Calculated properties

Compound  Space group  Case  Functional  Remark  Calculated band gap [eV]  measured
TaMnNiRh  I-4m2  on the lattice of TaMnIrRh  HSE06  doubtful: it relaxed to a cell whose proportions differ from the given one's by over 8%  0.00  -
La2C2As4ClF  Pm  at 2 GPa  vdW-DF2  doubtful: the cell's symmetry or starting geometry may have kept it from a lower structure  0.00  -
VOF$_3$  #39  -  r²SCAN+D3(BJ)  -  3.36  -
La$_2$SnBr$_2$  #166  +2% (0001) biaxial strain, out-of-plane dimension fixed  HSE12  -  0.87  -
Hf4VSSe9  P3m1  on the lattice of Hf4ZrSSe9  vdW-DF2  -  0.00  -
PbTi$_2$SnO$_6$  #38  -1.5% uniaxial strain parallel to [100]  HSE06  -  2.64  -
SnS2  R-3m  +2.4% uniaxial strain along [1-100], other dimensions held  rev-vdW-DF2  -  0.76  unstrained SnS2 (2H): band gap 2.18 eV
CsRbSnF6  P312  -  HSE06  -  7.70  -
TiW2Re4  I4mm  -  r²SCAN  -  0.00  -
Hf$_3$Co$_3$Cu$_4$  #156  -  PBEsol  -  0.00  -
Li8SnSiO8  Amm2  -  DD-RSH-CAM  -  7.50  -
C40 NbSi2  P6222  +3% biaxial strain in the (10-10) plane  r²SCAN  -  0.00  unstrained NbSi2 (P6222): band gap 0 eV (a metal, no gap)
Cs$_3$InF$_6$  #139  -  vdW-DF-cx  -  4.93  -
CaLa$_2$Zn$_6$  #191  -  PBEsol  -  0.00  -
ZnSnSSe  #186  (0001) in-plane biaxial strain of -1%  revM11  -  5.30  -
HfNi$_4$S$_4$  #121  -  HSE06  -  0.00  -
Ni3In  Pm-3m  spins ferromagnetic  r²SCAN  -  0.00  Ni3In (P63/mmc): band gap 0 eV (a metal, no gap)
InGa$_2$AlP$_2$N$_2$  #3  +2% uniaxial strain parallel to [010]  r²SCAN  -  0.00  -
Ti$_7$C$_2$N$_5$  #12  under an applied pressure of 4 GPa  TPSS  -  0.00  -
TiAlTa2O8  P2  -  WC  -  0.00  -
MgCdGe$_2$O$_4$  #25  -  HSE06+D3  -  1.13  -
TiNi2Si6  P-3m1  -  rev-vdW-DF2  -  0.00  -
InGa$_7$Se$_7$S  #156  under an applied pressure of 1.5 GPa  rSCAN  -  1.31  -
LuSe$_5$  #63  under an applied pressure of 4.5 GPa  TASK  -  0.00  -